DFT results

compound & space group & system & functional & bulk modulus [GPa] & expt. \\
\hline
lillianite (Bi$_{2}$Pb$_{3}$S$_{6}$) & - & - & revPBE+D3 & 55 & - \\
ilmenite-type magnesium titanate & - & - & r2SCAN, Reuss's bound at 300 K & 169 & bulk modulus 161 GPa (single crystal, high-pressure single-crystal X-ray diffraction) \\
Na & Im-3m & - & r2SCAN, Reuss's bound at 300 K & 7 & bulk modulus 6.8 GPa (isothermal) \\
NiO & Fm-3m & - & DFT-r2SCAN & 219 & bulk modulus 190 GPa (rocksalt) \\
calcite-type cobalt carbonate & - & - & rVV10, Reuss's bound, as under hydrostatic pressure & 122 & bulk modulus 125 GPa (calcite structure, powder, 300 K, high-pressure energy-dispersive XRD) \\
platinum diarsenide & Pa$\bar{3}$ & r2SCAN-optimized structure & RPA & 163 & bulk modulus 224 GPa (cubic pyrite, powder, synchrotron X-ray diffraction in diamond anvil cell) \\
γ-Ge3N4 & Fd-3m & - & PBE0 & 260 & bulk modulus 254 GPa (room-temperature compression curve) \\
CrVO4-type indium vanadate & - & - & PBE, Reuss's bound, as under hydrostatic pressure & 73 & bulk modulus 69 GPa (powder, synchrotron X-ray diffraction in a diamond-anvil cell) \\
AlB2-type vanadium diboride & P6/mmm & - & r2SCAN+D3 & 305 & bulk modulus 322 GPa \\
monoclinic zirconia & P2$_{1}$/c & - & r2SCANh, Reuss's bound, as under hydrostatic pressure & 180 & bulk modulus 210 GPa (ZrO2 type, 7-coordinated) \\
rhombohedral antimony & R$\bar{3}$m & - & BEEF-vdW & 24 & bulk modulus 42 GPa (298 K) \\
CrNaO$_{6}$Si$_{2}$ & C2/c & - & BLYP & 115 & bulk modulus 134 GPa (with a fitted pressure derivative of 2.0, by high-pressure x-ray diffraction, on a single crystal) \\